[r2SCAN] tetragonal ordered AlSb0.8As0.2 (space group I-4) (remark: without LO-TO splitting): highest phonon wavenumber at q = 0 (without LO–TO splitting) = 328 1/cm
[PBE+D3(BJ)] rhombohedral AsPPbSn (space group R3m) (remark: without LO-TO splitting): highest phonon wavenumber at q = 0 (without LO–TO splitting) = 359 1/cm
[PBEsol] cubic magnesium arsenide (space group Pn-3m), (001) in-plane biaxial strain of +0.8% (remark: without LO-TO splitting): highest phonon wavenumber at q = 0 (without LO–TO splitting) = 355 1/cm
[PBE] ZrSn3S8 (space group R-3m), +1.6% uniaxial strain along [0001] (remark: without LO-TO splitting): highest phonon wavenumber at q = 0 (without LO–TO splitting) = 313 1/cm
[PBE] orthorhombic Ag2Br5Cs2I (space group Fmm2) (remark: without LO-TO splitting): highest phonon wavenumber at q = 0 (without LO–TO splitting) = 215 1/cm
[GFN1-xTB (tight binding)] wurtzite indium arsenide, under uniaxial strain of -2% in the [1-100] direction (remark: without LO-TO splitting): highest phonon wavenumber at q = 0 (without LO–TO splitting) = 235 1/cm [observed: InAs (P63mc): highest zone-centre phonon 217.2 cm⁻¹ (nanostructure, 78 K, Raman scattering)]
[bond-order (force field)] tetragonal Cd2Te3Zn (space group I-4m2), uniaxially strained by -3% along [001], zero transverse strain (remark: without LO-TO splitting): highest phonon wavenumber at q = 0 (without LO–TO splitting) = 242 1/cm
[PET-OMAD-S (machine-learned potential)] naquite (iron monosilicide), at 4 gigapascals (remark: without LO-TO splitting): highest phonon wavenumber at q = 0 (without LO–TO splitting) = 480 1/cm [observed: FeSi (cubic B20, P213) at ambient pressure: highest zone-centre phonon 436 cm⁻¹ (Raman scattering)]
[r2SCAN] cubic Al2CoCu (space group Fm-3m) (remark: without LO-TO splitting): highest phonon wavenumber at q = 0 (without LO–TO splitting) = 337 1/cm
[PBE] antifluorite potassium telluride (remark: without LO-TO splitting): highest phonon wavenumber at q = 0 (without LO–TO splitting) = 106 1/cm
[SevenNet-0 (machine-learned potential)] trigonal Sb2SiZn (space group P3m1) (remark: without LO-TO splitting): highest phonon wavenumber at q = 0 (without LO–TO splitting) = 306 1/cm
[PBEsol] sinoite (disilicon dinitride oxide) (remark: without LO-TO splitting): highest phonon wavenumber at q = 0 (without LO–TO splitting) = 1059 1/cm
[PET-OMAD-S (machine-learned potential)] monoclinic As6BGaIn4 (space group Cm) (remark: without LO-TO splitting): highest phonon wavenumber at q = 0 (without LO–TO splitting) = 525 1/cm
[PBEsol] rock-salt ScN (space group Fm-3m) (remark: without LO-TO splitting): highest phonon wavenumber at q = 0 (without LO–TO splitting) = 305 1/cm [observed: ScN (Fm-3m): highest zone-centre phonon 340.7 cm⁻¹ (film, spectroscopic ellipsometry)]
[PET-OMat-S (machine-learned potential)] tetragonal Si5Ta3 (space group P4/mmm) (remark: without LO-TO splitting): highest phonon wavenumber at q = 0 (without LO–TO splitting) = 349 1/cm
[PBEsol] orthorhombic Cd2GaP4Ta (space group Pmm2) (remark: without LO-TO splitting): highest phonon wavenumber at q = 0 (without LO–TO splitting) = 397 1/cm
[r2SCAN] rhombohedral KS3Ta (space group R3c) (remark: without LO-TO splitting): highest phonon wavenumber at q = 0 (without LO–TO splitting) = 491 1/cm
[PBEsol] anatase-type zirconia, biaxially strained by -3% in the (110) plane, cell otherwise fixed (remark: without LO-TO splitting): highest phonon wavenumber at q = 0 (without LO–TO splitting) = 688 1/cm [observed: unstrained ZrO2 (monoclinic, P21/c): highest zone-centre phonon 753 cm⁻¹ (powder, Raman spectroscopy)]
[PBE] ZrHfN2 (space group P-6m2) (remark: without LO-TO splitting): highest phonon wavenumber at q = 0 (without LO–TO splitting) = 631 1/cm
[PBEsol] trigonal Hg6SSe5 (space group P3m1) (remark: without LO-TO splitting): highest phonon wavenumber at q = 0 (without LO–TO splitting) = 245 1/cm
[PET-MAD-S 1.6 (machine-learned potential)] trigonal In4O7V2 (space group P-3m1) (remark: without LO-TO splitting): highest phonon wavenumber at q = 0 (without LO–TO splitting) = 870 1/cm
[GFN1-xTB (tight binding)] CuAu-ordered GaInP2 (space group P-4m2), at 1.5 GPa (remark: without LO-TO splitting): highest phonon wavenumber at q = 0 (without LO–TO splitting) = 345 1/cm [observed: GaInP2 (alloy, F-43m) at ambient pressure: highest zone-centre phonon 372 cm⁻¹ (infrared transmission)]
[PBE] GeSnS2Se2, sheet, on the lattice of ZrSnS2Se2 (remark: without LO-TO splitting): highest phonon wavenumber at q = 0 (without LO–TO splitting) = 319 1/cm
[PET-OMAD-S (machine-learned potential)] tetragonal CaCdO2 (space group P4/mmm), (001) in-plane biaxial strain of +3.6% (remark: without LO-TO splitting): highest phonon wavenumber at q = 0 (without LO–TO splitting) = 429 1/cm
[GFN1-xTB (tight binding)] orthorhombic ordered Sn0.1Ge0.9 (space group Imm2) (remark: without LO-TO splitting): highest phonon wavenumber at q = 0 (without LO–TO splitting) = 238 1/cm
[rev-vdW-DF2] 1T-hafnium diselenide (space group P-3m1) (remark: without LO-TO splitting): highest phonon wavenumber at q = 0 (without LO–TO splitting) = 213 1/cm
[PBE+D3(BJ)] 2H-PbI2 (space group P-3m1) (remark: without LO-TO splitting): highest phonon wavenumber at q = 0 (without LO–TO splitting) = 111 1/cm [observed: PbI2 (layered hexagonal, P-3m1): highest zone-centre phonon 94.1 cm⁻¹ (film, 300 K, Raman)]
[MACE-MPA-0 (machine-learned potential)] trigonal CdO4Sn3 (space group P3m1) (remark: without LO-TO splitting): highest phonon wavenumber at q = 0 (without LO–TO splitting) = 424 1/cm
[SevenNet-0 (machine-learned potential)] rhombohedral Al2C2Sc2Sn (space group R3m) (remark: without LO-TO splitting): highest phonon wavenumber at q = 0 (without LO–TO splitting) = 641 1/cm
[PET-MAD-S 1.6 (machine-learned potential)] WGa3 (space group I4/mmm) (remark: without LO-TO splitting): highest phonon wavenumber at q = 0 (without LO–TO splitting) = 213 1/cm
[PBEsol] tetragonal AgNaO (space group I4/mmm), relaxed from I-4m2 (remark: without LO-TO splitting): highest phonon wavenumber at q = 0 (without LO–TO splitting) = 513 1/cm
[MACE-MPA-0 (machine-learned potential)] tetragonal CaO6PbRu2 (space group I-42m) (remark: without LO-TO splitting): highest phonon wavenumber at q = 0 (without LO–TO splitting) = 582 1/cm